First-principles data

As measured, Cr3B4 (Immm) has a volume of 8.20 Å³/atom (diffraction).
Task: estimate the GGA-PBEsol result for Cr₃B₄ in Immm.
Answer: volume 7.8 Å³/atom